Computed values

orthorhombic FeAlAs2O8 [Pmmm, #47] | r2SCAN+U | formation energy from the elements -1.86 eV/atom
rhombohedral FePd$_{3}$C [R$\bar{3}$m] | r2SCAN meta-GGA | formation energy from the elements 0.34 eV/atom
tetragonal LaPtCuGe$_{2}$ [P4/nmm] | DFT (PBE) | formation energy from the elements -0.77 eV/atom
tetragonal CaNi$_{2}$SiP$_{2}$ [I4/mmm] | r2SCAN meta-GGA | formation energy from the elements -0.32 eV/atom
hexagonal Ca$_{2}$MgIr$_{3}$ [P6$_{3}$/mmc] | r2SCAN meta-GGA | formation energy from the elements -0.45 eV/atom
hexagonal Ru$_{7}$B$_{6}$P [P$\bar{6}$] | r2SCAN meta-GGA | formation energy from the elements -0.36 eV/atom
tetragonal GdCo$_{2}$Ni$_{2}$B$_{4}$ [P4$_{2}$mc] | r2SCAN meta-GGA | formation energy from the elements -0.40 eV/atom
orthorhombic LuOCl [Amm2] | r2SCAN meta-GGA | formation energy from the elements -3.29 eV/atom; vs measured: LuOCl (R-3m): formation enthalpy = -976.9 kJ/mol (powder, average of published experimental values)
trigonal ErAgP$_{2}$Se$_{6}$ [P$\bar{3}$1c] | r2SCAN+rVV10 | formation energy from the elements -0.67 eV/atom
orthorhombic Eu$_{3}$BO$_{6}$ [Cmc2$_{1}$] | r2SCAN meta-GGA | formation energy from the elements -3.01 eV/atom
MgPd3HgIn [P4mm] | r2SCAN meta-GGA | formation energy from the elements -0.51 eV/atom
NaCa2HSiO4 [P21] | r2SCAN meta-GGA | formation energy from the elements -2.58 eV/atom